Q: What does PET-OMAD-S+D3(BJ) (machine-learned potential) give for Li2AgAuTiS4 (I222)?
A: The highest zone-center phonon frequency of the computed cell is 454.0 cm^-1.

Task: estimate the MEAM (force field) result for Fe2CoNi (No. 22).
Answer: highest zone-center phonon frequency of the computed cell 298.7 cm^-1

Task: estimate the DFT (PBEsol) result for hafnium(IV) oxide (HfO2) (No. 137).
Answer: highest zone-center phonon frequency of the computed cell 662.7 cm^-1

Task: estimate the DFT (PBEsol) result for silver chromium dioxide (AgCrO2) (No. 63).
Answer: highest zone-center phonon frequency of the computed cell 635.1 cm^-1 and max. atomic spin moment m_s 2.374 μB

Task: estimate the DFT (r2SCAN) result for AlInV2O8 (No. 12).
Answer: highest zone-center phonon frequency of the computed cell 984.1 cm^-1 and excess enthalpy over a mechanical mixture of Cmcm InVO4 and Cmcm AlVO4 -4.434 meV atom⁻¹

Task: estimate the hybrid DFT (HSE06) result for Na2YScTe4 (P2/m).
Answer: highest zone-center phonon frequency of the computed cell 231.8 cm^-1

Q: What does MACE-MPA-0 (machine-learned potential) give for BaCdSn (Cmcm)?
A: The highest zone-center phonon frequency of the computed cell is 138.1 cm^-1.

Q: What does DFT (r2SCAN) give for HgIn2TeSe3 (No. 8)?
A: The highest zone-center phonon frequency of the computed cell is 201.7 cm^-1 and the excess enthalpy over a mechanical mixture of P-42m HgIn2Se4 and P-42m HgIn2Te4 is 5.295 meV atom⁻¹.

Q: What does hybrid DFT (HSE06) give for Fe2AsPTe2 (P-1)?
A: The highest zone-center phonon frequency of the computed cell is 422.3 cm^-1 and the excess enthalpy over a mechanical mixture of P21/c FePTe and P21/c FeAsTe is 8.339 meV atom⁻¹.

Q: What does DFT (PBEsol) give for rock-salt TiN (Fm-3m)?
A: The highest zone-center phonon frequency of the computed cell is 566.2 cm^-1, the Hill-averaged Poisson ratio is 0.222, the longitudinal wave velocity of the polycrystalline aggregate is 10.21 km/s, the v_t (polycrystal) is 6.101 km/s and the Debye temperature from elastic constants is 956.2 K.
Measurements on TiN (Fm-3m) find a Poisson's ratio of 0.22, a longitudinal speed of sound of 9.4 km/s (Brillouin scattering), a transverse speed of sound of 5.72 km/s (Brillouin scattering) and a Debye temperature of 636 K (B1, calorimetric, computed per mole of metal atoms, not per mole of all atoms, low-temperature specific heat).

Task: estimate the HISS result for CaAgAuIn (F-43m) (remark: doubtful: the cells may differ in a second way, such as a distortion that only some of them made, so their differences needn't come from the stated change).
Answer: highest zone-center phonon frequency of the computed cell 206.1 cm^-1

Q: What does SOGGA give for In3GaAs2P2 (No. 25)?
A: The highest zone-center phonon frequency of the computed cell is 333.6 cm^-1 and the excess enthalpy over a mechanical mixture of Pmm2 In3GaP4 and Pmm2 In3GaAs4 is 5.098 meV atom⁻¹.

Task: estimate the PET-MAD-S 1.6 (machine-learned potential) result for Nb4VGe (Amm2).
Answer: highest zone-center phonon frequency of the computed cell 249.6 cm^-1

Task: estimate the DFT (PBEsol) result for LaScSe2O2 (No. 41).
Answer: highest zone-center phonon frequency of the computed cell 533.4 cm^-1

Q: What does AM05 give for rock-salt burnt lime (No. 225)?
A: The highest zone-center phonon frequency of the computed cell is 383.0 cm^-1.

Q: What does hybrid DFT (HSE06) give for CsRb4I4Cl (Immm)?
A: The highest zone-center phonon frequency of the computed cell is 99.51 cm^-1 and the excess enthalpy over a mechanical mixture of Immm CsRb4I5 and Immm CsRb4Cl5 is 13.11 meV atom⁻¹.

Q: What does hybrid DFT (HSE06) give for Ra2BaSr3Se6 (No. 8)?
A: The highest zone-center phonon frequency of the computed cell is 171.4 cm^-1 and the excess enthalpy over a mechanical mixture of P-3m1 RaSr2Se3 and P-3m1 RaBa2Se3 is 5.412 meV atom⁻¹.

Q: What does SevenNet-l3i5 (machine-learned potential) give for TaNb2W3 (No. 10)?
A: The highest zone-center phonon frequency of the computed cell is 225.6 cm^-1.

Task: estimate the SevenNet-l3i5+D3(BJ) (machine-learned potential) result for B4Se4ClF3 (No. 38).
Answer: highest zone-center phonon frequency of the computed cell 1242 cm^-1

Q: What does DFT (r2SCAN) give for BaSrMnTeO6 (No. 216) (remark: not the ground state)?
A: The highest zone-center phonon frequency of the computed cell is 682.2 cm^-1 and the max. atomic spin moment m_s is 4.319 μB.

Q: What does DFT (LDA) give for Y2GeBrCl (No. 12)?
A: The highest zone-center phonon frequency of the computed cell is 240.4 cm^-1 and the excess enthalpy over a mechanical mixture of P-3m1 Y2GeCl2 and P-3m1 Y2GeBr2 is 1.823 meV atom⁻¹.

Task: estimate the MACE-MPA-0 (machine-learned potential) result for C40 vanadium disilicide.
Answer: highest zone-center phonon frequency of the computed cell 401.2 cm^-1

Task: estimate the DFT (r2SCAN) result for Sc4HfTiIn6 (I4/mmm) (remark: doubtful: the cells may be in different spin or electronic states, so their differences needn't come from the stated change).
Answer: highest zone-center phonon frequency of the computed cell 248.2 cm^-1 and excess enthalpy over a mechanical mixture of P4/mmm Sc2HfIn3 and P4/mmm Sc2TiIn3 -9.118 meV atom⁻¹

Q: What does DFT (r2SCAN) give for AgAlGeSeS3 (No. 1)?
A: The highest zone-center phonon frequency of the computed cell is 440.9 cm^-1 and the excess enthalpy over a mechanical mixture of I-4 AgAlGeSe4 and I-4 AgAlGeS4 is 2.913 meV atom⁻¹.